DFT results

## rhombohedral ordered CdSe0.5Te0.5 (R3m), keeping the Hg2SeTe lattice
DFT (PBEsol) results
Voigt–Reuss–Hill shear modulus: 14.89 GPa
polycrystalline Young's modulus (Hill): 39.93 GPa
single-crystal elastic constant C11: 65.76 GPa
single-crystal elastic constant C12: 31.37 GPa
single-crystal elastic constant C13: 28.08 GPa
single-crystal elastic constant C33: 70.12 GPa

## orthorhombic CuBaF4 (Cmc21), -2% strain applied along the [001] axis
PET-OMAD-S (machine-learned potential) results
strain energy Es: 1.077 meV/atom
uniaxial stress σ (positive in tension): -1.258 GPa

## monoclinic Co4B3 (C2/c), +0.5% strain applied along the [100] axis
DFT (PBEsol) results
magnetic moment per atom: 0.13 μB/atom

## In2AlPSb2 (Cm), +1.6% biaxial strain in the (001) plane, other dimensions held
optB88-vdW results
strain energy Es: 5.135 meV/atom
direction-averaged in-plane stress σip (positive for tension): 1.613 GPa

## monoclinic ordered Sc0.875Al0.125N (C2/m), -2.4% strain applied along the [100] axis
DFT (PBEsol) results
maximum distance from Sc to its first-shell neighbors: 2.264 Å
mean lateral strain ε_lat: 0.560 %

## hexagonal WNbSe4 (P-6m2)
DFT (r2SCAN) results
average DOS within approximately ±0.2 eV of the Fermi level: 0.465 states/eV per atom

## galena (PbS)
optB88-vdW results
V/N: 27.5 A^3/atom
measured: volume = 26.06 Å³/atom (250 K, diffraction)

## xanthoconite (Ag3AsS3), -2% strain applied along the [001] axis
HSE06@PBE results
calculated E_gap: 2.63 eV
measured: unstrained Ag3AsS3 (proustite, R3c): band gap = 1.85 eV (powder, diffuse reflectance spectroscopy)

## monoclinic CuGd4LiO7 (C2/m)
PBE+U results
enthalpy of formation: -3.25 eV per atom

## trigonal HfWS3Se (P3m1)
PBE+D3(BJ) results
enthalpy of formation: -1.07 eV per atom

## trigonal PdTe2 (P-3m1), (0001)-plane biaxial strain: +2.4%
CHGNet 0.3.0 (machine-learned potential) results
strain energy Es: 2.497 meV/atom
direction-averaged in-plane stress σip (positive for tension): 0.825 GPa

## rhombohedral FeBiO3 (R3c), (0001)-plane biaxial strain: +0.75%
DFT (r2SCAN) results
remark: doubtful
orientationally averaged effective hole mass (harmonic average): 1.430 m_0

## hexagonal CdPbTe2 (P-6m2)
PET-OMAD-S (machine-learned potential) results
remark: doubtful: it includes the strain energy of another functional's geometry
enthalpy of formation: -0.10 eV per atom

## monoclinic AlB5N5As (Cm)
PBE+D3(BJ) results
V/N: 12.3 A^3/atom

## hexagonal AlNb (P-6m2)
LAK results
enthalpy of formation: -0.26 eV per atom

## orthorhombic WSnO5 (Pmn21), -3% strain applied along the [100] axis
DFT (PBEsol) results
calculated E_gap: 0.92 eV

## wurtzite GaSb (P63mc)
PET-OMAD-S (machine-learned potential) results
bulk modulus B: 48 GPa
measured: GaSb (zincblende, F-43m): bulk modulus = 57 GPa

## hexagonal ordered GaSe0.5S0.5 (P-6m2)
DFT-LDA results
calculated smallest direct gap: 0.838 eV

## GeSe (Pnma), on the lattice of GeS
r²SCAN+rVV10 results
average nearest-neighbor distance: 2.505 Å
⟨d⟩ from the Se site to its 3 NNs: 2.522 Å

## tetragonal Au2Y (I4/mmm), keeping the ScAu2 lattice
DFT (r2SCAN) results
calculated E_gap: 0.00 eV

## tetragonal RuNbSr2O6 (I4/m)
RPBE results
magnetic moment per atom: 0.10 μB/atom

## rhombohedral ZrHf3CN3 (R3m), ε = +1% along [0001], all other strain components zero
DFT-LDA results
average DOS within approximately ±0.2 eV of the Fermi level: 0.276 states/eV per atom
strain energy Es: 1.765 meV/atom
uniaxial stress σ (positive in tension): 4.780 GPa

## rhombohedral Co9WTa2 (R3m), +0.75% strain applied along the [0001] axis
DFT (PBEsol) results
mean lateral strain ε_lat: -0.173 %

## tetragonal PbAg2GeSe4 (I-4)
DFT (PBE) results
calculated E_gap: 0.45 eV

## monoclinic Al6ZnSiN8 (Pm), (010)-plane biaxial strain: -1.5%
DFT (PBE) results
maximum distance from Zn to its first-shell neighbors: 2.077 Å
strain perpendicular to the (010) plane: 1.034 %

## rocksalt TiC
GFN1-xTB (tight binding) results
bulk modulus B: 273 GPa
measured: bulk modulus = 247 GPa (initial value from lattice parameter compression, shock-based marker pressure scale, high-pressure X-ray diffraction)

## tetragonal InBa2SbO6 (P4/mmm)
MACE-MPA-0+D3(BJ) (machine-learned potential) results
single-crystal elastic constant C44: 70.09 GPa
Poisson's ratio (Hill): 0.234
speed of sound (longitudinal, polycrystalline): 5.679 km/s
isotropic aggregate VS: 3.345 km/s
θD^el: 450.4 K

## Ir2GeSi2 (I4/mmm), +1.5% biaxial strain in the (001) plane
DFT (PBEsol) results
strain perpendicular to the (001) plane: -1.326 %

## monoclinic Al2Te3 (Cc)
GW (G0W0 from PBE) results
calculated smallest direct gap: 2.231 eV
measured: Al2Te3 (wurtzite, P63mc): optical gap = 2.2 eV (300 K)

## hexagonal LiC (P-6m2)
DFT (PBEsol) results
density: 2.014 g/cm³
average nearest-neighbor distance: 2.157 Å
lattice parameter a: 2.306 Å
c lattice constant: 3.393 Å
shortest Li nearest-neighbor distance: 2.157 Å
measured: LiC (orthorhombic, Immm): density = 1.31 g/cm³ (X-ray)

## hexagonal AgBGe (P63/mmc)
DFT (PBEsol) results
V/N: 14.7 A^3/atom

## tetragonal ZnGe4S5 (I4/mmm)
PET-OMat-S (machine-learned potential) results
lowest optical phonon frequency at Γ (imaginary shown as negative): -147.3 cm⁻¹